First-principles data

Crystal	Space group	Functional	Result	experiment
Cs3BrI2	C2/m, No. 12	PBE+D3(BJ)	energy of formation -1.9 eV/atom	-
In2SbAs	I-42m, No. 121	r2SCAN meta-GGA	calculated band gap 0.0 eV	InAs0.50Sb0.50 (alloy, zinc blende, F-43m): band gap 0.11 eV (film, 5 K, magneto-infrared transmission)